{"compound": "AgZnCdTlS4", "space_group": "I-4, tetragonal", "method": "HSE", "computed VBM–CBM gap [eV]": 1.42}
{"compound": "Ca2Ti2SO5", "space_group": "Fmm2, orthorhombic", "method": "evGW0@r2SCAN", "computed VBM–CBM gap [eV]": 5.07}
{"compound": "La3FeAu", "space_group": "C2/m, monoclinic", "method": "HISS", "computed VBM–CBM gap [eV]": 0.00}
{"compound": "Sb2OSSe", "space_group": "C2/m, monoclinic", "system": "sheet, 2 layers", "method": "r2SCAN+D3(BJ)", "computed VBM–CBM gap [eV]": 1.76}
{"compound": "La3Pt3P2", "system": "(001) film, about 8 Å thick (on the ordered crystal's own axes), with Au for the outermost Pt", "method": "HSE", "computed VBM–CBM gap [eV]": 0.00}
{"compound": "Ti4Ni3PtGe4", "space_group": "P-43m, cubic", "method": "r2SCAN+rVV10", "computed VBM–CBM gap [eV]": 0.38}
{"compound": "2H-MoSSe", "system": "sheet, 3 layers", "method": "HSE06@PBE", "computed VBM–CBM gap [eV]": 0.68, "lab value": "MoSSe (P3m1): band gap = 1.96 eV (film, 1 layer, 13 K, scanning tunnelling spectroscopy)"}
{"compound": "TiW4", "space_group": "I4/m", "system": "(110) surface, 14.9 Å film", "method": "r2SCAN+rVV10", "computed VBM–CBM gap [eV]": 0.00}
{"compound": "SrAgCu2 (11-20)", "space_group": "R3m, rhombohedral", "system": "6.4 Å film", "method": "r²SCAN", "computed VBM–CBM gap [eV]": 0.00}
{"compound": "Sr2CdO3 (10-10)", "space_group": "P-3m1, trigonal", "system": "6.1 Å film", "method": "r2SCAN+rVV10", "remark": "doubtful: the cells may differ in a second way, such as a distortion that only some of them made, so their differences needn't come from the stated change", "computed VBM–CBM gap [eV]": 1.98}
{"compound": "NaLuSe2", "space_group": "R-3m, rhombohedral", "method": "HSEsol", "computed VBM–CBM gap [eV]": 2.71}
{"compound": "CsAuSe2S", "space_group": "C2/c", "system": "(001) surface, 14.1 Å film", "method": "sX-LDA", "computed VBM–CBM gap [eV]": 2.15}
{"compound": "Rb4Zn2PbSn", "space_group": "Amm2, orthorhombic", "method": "HSE", "computed VBM–CBM gap [eV]": 0.78}
{"compound": "ordered Zn0.25Cd0.75SiAs2", "space_group": "C2, monoclinic", "method": "MS1", "computed VBM–CBM gap [eV]": 1.15}
{"compound": "Mg3Zn2", "space_group": "Immm", "system": "(100) surface, 8.8 Å film", "method": "r²SCAN", "computed VBM–CBM gap [eV]": 0.00}
{"compound": "ordered Ga0.5Al0.5As0.5Sb0.5", "space_group": "Pmm2, orthorhombic", "method": "HISS", "computed VBM–CBM gap [eV]": 1.49}
{"compound": "HgZn2S2Te", "space_group": "Imm2, orthorhombic", "method": "HISS+SOC", "computed VBM–CBM gap [eV]": 1.32}
{"compound": "YCu2Si2 (100)", "space_group": "I4/mmm, tetragonal", "system": "3.9 Å film", "method": "GGA-PBEsol", "computed VBM–CBM gap [eV]": 0.00}
{"compound": "Rb2ZrBr6", "system": "(111) film, about 12 Å thick (on the ordered crystal's own axes), with Cs for the outermost Rb", "method": "HSE", "computed VBM–CBM gap [eV]": 3.95}
{"compound": "Pd4Au4Bi (100)", "space_group": "I4/mmm, tetragonal", "system": "8.7 Å film", "method": "HSE", "computed VBM–CBM gap [eV]": 0.00}
{"compound": "Y2VAsO8", "space_group": "I-4m2", "method": "MS2", "computed VBM–CBM gap [eV]": 3.63}
{"compound": "VSnS4 (001)", "space_group": "P21/c, monoclinic", "system": "12.4 Å film", "method": "HSE12", "computed VBM–CBM gap [eV]": 0.00}
{"compound": "Hf2ZrS4Se2", "space_group": "C2, monoclinic", "system": "sheet, 1 layer", "method": "rVV10", "computed VBM–CBM gap [eV]": 1.00}
{"compound": "LaAuO", "space_group": "R-3m", "system": "(11-20) surface, 6.1 Å film", "method": "SCAN+rVV10", "computed VBM–CBM gap [eV]": 1.34}